DFT results

We ran SCAN on In₃AlB₂N₆ (Cm, monoclinic) (at a pressure of 10 GPa) and found that its calculated minimum direct energy gap is 0.996 eV. We ran HSE06@PBE on InGa₃Se₃S (P3m1, trigonal) (-1% (0001) biaxial strain) and found that its calculated minimum direct energy gap is 1.650 eV. When In2GaAlO6 (P-6m2) (+1.5% uniaxial strain along [11-20]) is calculated with HSE06+D3(BJ)-ATM, the calculated minimum direct energy gap is 4.067 eV. We ran GW (G0W0 from PBE) on Mo2Se3Te (P3m1) (+1.5% uniaxial strain along [0001]) and found that its calculated minimum direct energy gap is 1.472 eV. Experimentally, Mo2Se3Te (alloy, P63/mmc) has an optical gap of 1.42 eV (1 layer, photoluminescence peak). We ran LDA on InTe (indium telluride) (C2/m, monoclinic) (remark: doubtful: the gap is so narrow that the bands may be crossed or inverted) and found that its calculated minimum direct energy gap is 0.132 eV. In the lab, InTe (tetragonal TlSe-type, I4/mcm) shows a band gap of 0.4 eV (77 K, scanning tunnelling spectroscopy). When NaCuTe (sodium copper telluride) (P4/nmm, tetragonal) is calculated with PBE+SOC, the calculated minimum direct energy gap is 0.425 eV. We ran HSE06@PBE on brucite (MgH₂O₂) (under +4.5% shear between [0001] and [1-100]) and found that its calculated minimum direct energy gap is 6.338 eV. We ran r2SCAN+rVV10 on HfPtSe₄ (hafnium platinum selenide) (C2/m, monoclinic) (+2% biaxial strain in (100), no Poisson relaxation) and found that its calculated minimum direct energy gap is 0.754 eV. We ran LDA on ordered Hf₀.₅Zr₀.₅O₂ (P2₁/c, monoclinic) and found that its calculated minimum direct energy gap is 3.715 eV. We ran GW (G0W0 from PBE) on Mg2ZrTiS6 (R3) (-3% uniaxial strain along [11-20]) and found that its calculated minimum direct energy gap is 2.341 eV. When ordered Mg₀.₅Zn₀.₅O (Pmn2₁, orthorhombic) (uniaxial strain ε = -1.5% along [001]) is calculated with PBE, the calculated minimum direct energy gap is 1.853 eV. Experiment gives Mg0.5Zn0.5O (alloy, P63mc) a band gap of 4.5 eV (film). We ran PBE on Zn₂HfSnO₆ (zinc hafnium tin oxide) (R3, rhombohedral) (+1% (0001) biaxial strain) and found that its calculated minimum direct energy gap is 2.346 eV.